Computed values

Ag2In2Se3S [Pm], under uniaxial strain of -1% in the [010] direction by HSE06 hybrid DFT => volume 27.7 Å³ per atom
manganese hafnium hydride MnHfH6 [R-3m] by DFT (PBEsol) => volume 6.3 Å³ per atom
BaGa2As2O7 [R32] by r2SCAN meta-GGA => volume 17.3 Å³ per atom
Al2B3N5 [Imm2], pressure: 3 GPa by DFT (PBEsol) => volume 7.5 Å³ per atom
beryllium lead tin telluride BePbSn2Te4 [P2/m] by PET-OMAD-S (machine-learned potential) => volume 28.3 Å³ per atom
LuFClI [R3m] by r²SCAN+D3(BJ) => volume 23.7 Å³ per atom
Co2SbAsS2 [P21] by HSE06 hybrid DFT => volume 15.3 Å³ per atom
stannite-type Cu2CdSiTe4, ε_biax = +3% in the (110) plane by HISS+SOC => volume 29.1 Å³ per atom
rubidium silver telluride RbAg3Te2 [P-3m1], ε_biax = +1.6% in the (0001) plane by r2SCAN meta-GGA => volume 36.8 Å³ per atom [experiment: unstrained RbAg3Te2 (C2/m): volume 28.47 Å³/atom (diffraction)]
yttrium scandium oxide YSc3O8 [Cm], ε_biax = -1.6% in the (010) plane by r2SCAN meta-GGA => volume 11.0 Å³ per atom
calcium copper platinum silicide CaCuPtSi2 [I-4m2], ε_biax = +2.4% in the (001) plane by PET-OMAD-S (machine-learned potential) => volume 16.8 Å³ per atom
magnesium lithium tin telluride MgLi2SnTe4 [I-4] by SevenNet-l3i5 (machine-learned potential) => volume 33.7 Å³ per atom
InAl2P2As [I-4m2], -2.4% uniaxial strain along [110] by PET-OMAD-S (machine-learned potential) => volume 22.6 Å³ per atom
ZrTiSi2 [Amm2] by rev-vdW-DF2 => volume 16.3 Å³ per atom
iron aluminum gallium germanide Fe6AlGaGe4 [Immm] by DFT (PBEsol) => volume 13.9 Å³ per atom
Ca-Ti-Ir compound CaTi2Ir3 [P4/mmm] by PET-MAD-S 1.6 (machine-learned potential) => volume 16.7 Å³ per atom
Ba-La compound Ba3La [Cmmm] by MS1 => volume 55.6 Å³ per atom
AlBAs2 [P-4m2] by TM => volume 17.9 Å³ per atom
half-Heusler LiZnAs [F-43m], pressure: 1.5 GPa by DFT-LDA => volume 15.9 Å³ per atom
barium molybdenum oxide BaMoO4 [I41/amd] by PET-OMat-S (machine-learned potential) => volume 19.8 Å³ per atom [experiment: BaMoO4 (I41/a): volume 16.67 Å³/atom (298 K, diffraction)]
Ba-Hg-In compound Ba2HgIn [Fm-3m] by SCAN+rVV10 => volume 36.2 Å³ per atom
gold chromium sulfide AuCrS2 [R-3m], ε_biax = +2% in the (10-10) plane by r2SCAN meta-GGA => volume 19.7 Å³ per atom [experiment: unstrained AuCrS2 (R3m): volume 18.78 Å³/atom (diffraction)]
Au-Sn compound AuSn2 [R-3m] by r2SCAN meta-GGA => volume 25.3 Å³ per atom [experiment: AuSn2 (Pbca): volume 23.72 Å³/atom (diffraction)]
Al2PSb [R3m], pressure: 4 GPa by DFT (PBEsol) => volume 23.3 Å³ per atom
hafnium molybdenum nitride Hf2MoN3 [Immm] by HSE06 hybrid DFT => volume 11.1 Å³ per atom
AcSCl [F-43m], ε_biax = +1% in the (111) plane by r2SCAN meta-GGA => volume 29.6 Å³ per atom
ScSbSe [P4/nmm] by vdW-DF-cx => volume 23.4 Å³ per atom
Ta-Nb-W compound Ta3Nb2W [Cmmm] by PET-MAD-S 1.6 (machine-learned potential) => volume 17.8 Å³ per atom
gadolinium scandium oxide GdScO3 [Pnma], under uniaxial strain of +3% in the [100] direction by rigid-ion Morse (force field) => volume 12.9 Å³ per atom [experiment: unstrained GdScO3 (Pnma): volume 12.47 Å³/atom (diffraction)]
FrCs4HBr4 [I4/m], +1.5% uniaxial strain along [100] by r²SCAN+rVV10 => volume 45.3 Å³ per atom
Tl2Cu6Se3S [Cm] by HSE06 hybrid DFT => volume 20.0 Å³ per atom
Sr-Ru compound Sr2Ru [Fm-3m] by BLYP => volume 31.9 Å³ per atom